DFT results

Crystal	Symmetry	Case	Theory	Result	observed
hexagonal silver monochloride (AgCl)	#186	-	M08-HX	calculated VBM–CBM gap 5.1 eV	AgCl (Fm-3m): band gap = 3.0 eV
tetragonal K₃Au₂Br	#123	-	PBEsol	formation energy from the elements -0.7 eV/atom	-
L12 MnNi₃	-	-1% [001] uniaxial strain	PET-OMat-S (machine-learned potential)	lowest optical-branch frequency at the BZ center (negative for an imaginary mode) 208.7 cm-1	-
tetragonal ordered SrGa₀.₅Al₃.₅	#115	-	mBEEF	DOS within ~0.2 eV of EF 0.190 states/eV per atom	-
orthorhombic Fe₃CuNi₂Ge₂	#69	-	LDA	magnetic moment per atom 0.7 Bohr magnetons per atom	-
tetragonal VCu₃	#123	-	PBEsol	volume per atom 12 A^3/atom	-
rhombohedral Ag₂Si	#166	-	r2SCAN	c-axis resistivity–mean free path product 24.54 10⁻¹⁶ Ω m²	-
monoclinic Cd₃HgSn₄S₄	#8	+2% uniaxial deformation along [001], cell otherwise fixed	HSE06	DOS within ~0.4 eV of EF 0.153 states/eV per atom; E(ε) − E(0) 1.123 meV atom⁻¹; uniaxial normal stress (compression negative) 0.657 GPa	-
rhombohedral Ga₄BAs₄Sb	#160	-	r2SCAN+D4	formation energy from the elements -0.2 eV/atom	-
gamma-trigermanium tetranitride	#227	+3% uniaxial deformation along [111], cell otherwise fixed	PBEsol	total (electronic + ionic) dielectric constant 17	Ge3N4 (phase not stated): static permittivity = 6.5 (film)
Ti2N	R-3m	at 8 GPa	PET-OMat-S (machine-learned potential)	lowest optical-branch frequency at the BZ center (negative for an imaginary mode) 239.1 cm-1	-
rhombohedral Ag₃NbS₃Se	#160	constrained to the Ag₃VS₃Se lattice	rMS-RPBEl	calculated direct band gap 2.029 eV	-